crystal, symmetry, system, method, remark, result, experiment
6R-CaSi₂, "R3̄m, No. 166", -, PBEsol, -, unit-cell edge length a 3.850 Å; c lattice constant 29.81 Å; mass density 2.506 g/cm3; ⟨dNN⟩ 2.586 Å; closest atom–atom distance 2.362 Å, "a = 3.88, c = 30.4 Å (C12 (CaSi2 type), hexagonal axes), density = 2.5 g/cm³ (298 K)"
ordered W₀.₅Mo₀.₅GeSi, "P4mm, No. 99", -, PET-OMat-S (machine-learned potential), -, c44 143.8 GPa; ν_VRH 0.194, -
PtPdGeSi, Pmn21, -, r²SCAN, -, unit-cell edge length a 3.589 Å; lattice constant b 5.724 Å; c lattice constant 6.092 Å; mass density 10.67 g/cm3; ⟨dNN⟩ 2.449 Å; closest atom–atom distance 2.421 Å, -
SrFe₂As₂, "I4/mmm, No. 139", "(1 0 1) face, 7.5 Å thick film", LDA, doubtful, vacuum work function 3.7 eV, -
SnPtS₂Se₂, -, 2D sheet, PBE, -, ionisation energy 5.4 eV, -
Cu₂O, "Pn3̄m, No. 224", "(1 1 1) face, 9.9 Å thick film", PBE, -, ionisation energy 4.8 eV, "ionisation energy = 5.78 eV ((111) face, 90 K, 6 eV laser photoemission)"
WCrO₆, "Pmma, No. 51", -, PBEsol, -, cell volume per atom 14 Å³ per atom, -
AgCuIn₄, "I422, No. 97", "substitutional Mg on the Ag site, sublattice concentration 1/4", PBE, -, unit-cell edge length a 6.821 Å; c lattice constant 5.703 Å; average distance from the dopant site to its 10 nearest neighbors 2.936 Å; volumetric strain based on volume per atom 0.941 %, -
Heusler LiNi₂Sn, -, "(1 1 0) face, 10.6 Å thick film", PBE, -, ⟨dNN⟩ 2.524 Å; film thickness (nucleus to nucleus) 8.943 Å; closest atom–atom distance 2.397 Å, -
ordered Hf₀.₅Zr₀.₅O₂, "Cmmm, No. 65", "neutral O self-interstitial, relative to the pure elements, supercell of 24 atoms", PBEsol, -, defect formation enthalpy ΔHf 1.1 eV, -
ordered InP₀.₅As₀.₅, "P3m1, No. 156", "(112̄0) face, 6.3 Å thick film", BLYP, -, EA 4.0 eV, -
TaSi, "P6₃/mmc, No. 194", "(0001) face, 9.8 Å thick film", r²SCAN, -, vacuum work function 4.6 eV, -
ZrGeO₄, "I4₁/a, No. 88", "(0 0 1) face, 7.9 Å thick film", PBEsol, -, ionisation energy 7.5 eV, -
PdAu, -, "(112̄0)-cut slab, parent-cubic {110} orientation, thickness of about 7 Å, with replacement of the outermost palladium by platinum", PBEsol, -, ⟨dNN⟩ 2.703 Å; height difference Δz between the highest and lowest atoms 5.652 Å; distance from a substituent to the closest unsubstituted atom of the slab 2.626 Å, -
Ru₂CoNi, "Pmmm, No. 47", "(1 1 0) face, 6.3 Å thick film", PBEsol, -, "near-Fermi-level density of states (DOS, window half-width ≈ 0.2 eV) 1.280 states/eV per atom; spin polarization near EF 2.35 %; highest spin magnetic moment among all atomic sites 1.099 μB", -
IrPtSi₂, "P2₁/m, No. 11", "(0 1 0) face, 5.3 Å thick film", PBEsol, -, ⟨dNN⟩ 2.353 Å; film thickness (nucleus to nucleus) 3.423 Å; closest atom–atom distance 2.317 Å, -
TiSe, "Pnma, No. 62", "(1 0 0) face, 16.0 Å thick film", RPBE, "doubtful: the cells may differ in a second way, such as a distortion that only some of them made, so their differences needn't come from the stated change", "near-Fermi-level density of states (DOS, window half-width ≈ 0.2 eV) 0.818 states/eV per atom", -
TiSn₃O₈, "R3̄, No. 148", -, MACE-MPA-0 (machine-learned potential), -, ΔHf -2.0 eV atom⁻¹, -
Hf5ZrN6O3, Cm, -, PBEsol, -, mean interatomic distance between hafnium and its 4 nearest neighbouring atoms 2.131 Å; mean interatomic distance between zirconium and its 4 nearest neighbouring atoms 2.086 Å, -
ZrTiMoN3, Pm, -, MACE-MPA-0 (machine-learned potential), -, cell volume per atom 11 Å³ per atom, -
RuNiGe₄, "R3̄m, No. 166", "(112̄0) face, 6.1 Å thick film", PBE, -, vacuum work function 4.5 eV, -
cubic ScN, -, "substitutional S on the N site, sublattice concentration 1/16", PBEsol, -, unit-cell edge length a 4.517 Å; average distance from the dopant site to its 6 nearest neighbors 2.402 Å; volumetric strain based on volume per atom 3.092 %, -
ordered IrSi₀.₂₅Ge₀.₇₅, "R3, No. 146", "neutral Si on the Ge site, relative to the pure elements, supercell of 32 atoms", r²SCAN, -, defect formation enthalpy ΔHf -0.9 eV, -
zincblende GaSb, -, -, PET-OMat-S (machine-learned potential), -, cell volume per atom 30 Å³ per atom, -